Calculated properties

MnPt10 (space group C2/m)
functional: r2SCAN
net moment: 0.48 μB per atom

CsCl-type lead monoselenide, pressure: 4 GPa
functional: LDA
volume: 23.2 Å³ per atom
experiment: PbSe (Fm-3m) at ambient pressure: volume = 28.67 Å³/atom (298 K, diffraction)

Y5Sn3N8 (space group R-3m)
functional: PBEsol
energy of formation: -0.89 eV per atom

Ta3Ir2PdGaAl2 (space group Amm2)
functional: LDA
density of states within about 0.2 eV of the Fermi level: 0.465 states/eV per atom

GaAl4BP6 (space group Cm), uniaxially strained by +1% along [010]
functional: GW (G0W0@PBEsol)
calculated smallest direct gap: 1.826 eV

Ti6NbAl5 (space group P2/m), pressure: 12 GPa
functional: WC
density of states within about 0.4 eV of the Fermi level: 0.769 states/eV per atom

Ga4Al4P5As3 (space group Pmm2), at 8 GPa
functional: M11-L
onset of strong absorption (10 per μm): 3.301 eV
reflectance at 589 nm: 27.39 %
refractive index at 589 nm: 3.196
extinction coefficient at 589 nm: 0.008
refractive index at 193 nm: 1.871

RbKP6 (space group P4/nbm)
functional: B3LYP
remark: doubtful: it includes the strain energy of another functional's geometry
energy relative to the I422 order: -1.333 meV/atom

HfTeSe4 (space group C2/m)
functional: MS2
mean electron mass: 0.14 electron masses

Ba2NiPtS6 (space group P3m1)
functional: PET-OMAD-S (machine-learned potential)
remark: without LO-TO splitting
top optical phonon: 344 cm⁻¹

Ti4VGe3 (space group I4/mcm), uniaxially strained by -2.4% along [110]
functional: PBEsol
density of states within about 0.4 eV of the Fermi level: 0.864 states/eV per atom
energy relative to the unstrained cell: 8.381 meV/atom
uniaxial stress, positive in tension: -7.358 GPa

zircon scandium orthovanadate, +2% (001) biaxial strain
functional: PBEsol
volume: 11.9 Å³ per atom
experiment: unstrained ScVO4 (I41/amd): volume = 11.79 Å³/atom (296 K, diffraction)

Ni8Al (space group I4/mmm)
functional: PBEsol+SOC
net moment: 0.31 μB per atom

Y3NiIn5 (space group P-62m)
functional: HSE06
volume: 23.4 Å³ per atom

NaCl-type lanthanum monosulphide, keeping the ThS lattice
functional: MACE-MPA-0 (machine-learned potential)
shear modulus (Hill average): 47.25 GPa
Young's modulus (Hill average): 124.6 GPa
elastic constant C11: 265.4 GPa
elastic constant C12: 38.46 GPa
elastic constant C44: 23.81 GPa
Poisson's ratio (Hill average): 0.318

ScMnPt2 (space group P4/mmm), -1.2% (001) biaxial strain
functional: WC
orbital moment of the most magnetic element: 0.051 μB
mean in-plane stress, positive in tension: -3.107 GPa